First-principles data

Calculations on Rb3Rh3Sn4O14 [P1] with r²SCAN yield a formation enthalpy of -1.59 eV/atom.
Calculations on Ac2O3 [Pbcn] with r²SCAN yield a theoretical direct gap E_g^dir of 3.84 eV and a theoretical SOC-corrected band gap of 3.49 eV.
With r²SCAN, we obtain for Tc2TaTi [Fm-3m] a volumetric mass density of 11.47 g/cc, an E_hull (compound itself excluded from the hull) of -15 meV per atom, a cohesive energy of 6.88 eV/atom and an electronic density of states at the Fermi level N(E_F) of 0.74 per eV per atom.
With r²SCAN, we obtain for CdUO4 [Cmmm] a formation enthalpy of -2.66 eV/atom.
Calculations on AgKO [I4/mmm] with HSE06 yield a volume per atom of 22.6 Å^3/atom. Measurements on it find a volume of 22.40 Å³/atom (diffraction).
Calculations on a (0001)-oriented surface of Ti5Si3C [P63/mcm] with r²SCAN yield a surface formation energy of 2.24 J m⁻².
With r²SCAN, we obtain for MgAl2GeN4 [Pc] a formation enthalpy of -1.17 eV/atom.
Calculations on a (1 1 1)-oriented surface of pyrochlore TaTlO3 with r²SCAN (remark: may be polar) yield a surface formation energy of 1.09 J m⁻².
With r²SCAN, we obtain for a (0001)-oriented surface of Cu16PtTi20P24Te8 [P-3m1] (slab: large) a H2O adsorption energy (r2SCAN) of -0.40 eV, a NH3 adsorption energy (r2SCAN) of -0.85 eV and a H2O adsorption energy minus NH3 adsorption energy with the r2SCAN meta-GGA functional of 0.45 eV.
Calculations on Li3PO4 [I-42m] with HSE06 yield a theoretical VBM–CBM gap of 8.00 eV. In experiments on Li3PO4 (Pnma), the optical gap is 8.16 eV (single crystal, 293 K, optical absorption edge at K = 100 cm-1).
With r²SCAN, we obtain for CoMnSb2 [P-3m1] a shear modulus μ of 54 GPa and an E-modulus of 135 GPa.
Calculations on Ta4KBTe4 [Ima2] with r²SCAN yield a volume per atom of 27.1 Å^3/atom.